According to r2SCAN, SmIr2Ge2 [P4/nmm] has a DOS at the Fermi level (SOC included) of 0.48 per eV per atom.

At the HSE06 level, Zr2N2S [P63/mmc] shows a theoretical E_gap of 1.43 eV. Measurements on Zr2N2S (P63/mmc) find an optical gap of 2.9 eV (film, nanostructure, 99 nm, ellipsometry).

At the r2SCAN level, antimony(V) oxide (Sb2O5) [C2/c] shows an effective mass of electrons normal to the (100) plane of 0.25 m0, an electron m* (∥ b) of 0.26 m0 and a conduction-band effective mass along c of 0.29 m0.

At the r²SCAN+rVV10 level, Li2AgI3 [Cc] shows a silver 4d occupation number per atom of 10, a barycentre of the filled part of the Ag 4d band referenced to the valence band edge E_v of -2.45 eV, an iodine 5p occupation number per atom of 5.6 and a barycentre of the filled part of the I 5p band referenced to the valence band edge E_v of -1.77 eV.

According to r²SCAN with spin–orbit coupling, C14H10N2O9Zn [C2/c] has a valence-band spin-splitting energy of 0.00 meV, a k-linear spin-splitting coefficient of the valence band of 0.00 eV Å, a spin splitting of the conduction band of 0.00 meV and a spin-splitting coefficient α for conduction electrons of 0.00 eV Å.

At the r²SCAN+rVV10 level, C12H8CuN8NiO4 [C2/c] shows a μ_0M_s of 0.084 T.

At the r²SCAN shifted to the HSE06 gap level, Na2USiO6 [I41/acd] shows a long-wavelength limit of the optical refractive index n_∞ of 1.75, a high-frequency relative permittivity of 3.08, a RI at 589 nm of 1.79, a long-wavelength birefringence of 0.039, an optical birefringence at 589 nm of 0.036 and an Abbe's number of 32.

According to r2SCAN, PbTaSbO6 [P-31c] has an electron band mass of 0.53 m0.

At the r²SCAN+rVV10 level, gold(III) chloride (AuCl3) [P21/c] shows a mean atoms-in-molecules (AIM) charge on Au of 0.85 e and a mean atoms-in-molecules (AIM) charge on Cl of -0.28 e.

At the r2SCAN level, RbBaPuO4 [I4mm] shows a shortest Pu–O distance of 2.00 Å, a shortest Ba–O distance of 2.71 Å and a shortest Rb–O distance of 2.72 Å.

According to r2SCAN, K2(OH)Br [P21/m] has a shortest O–H distance of 0.96 Å, a shortest K–O distance of 2.55 Å and a shortest H–Br distance of 3.04 Å.

At the HSE06 level, Ba2InMoO6 [I4/mmm] shows a theoretical minimum direct band gap of 1.67 eV.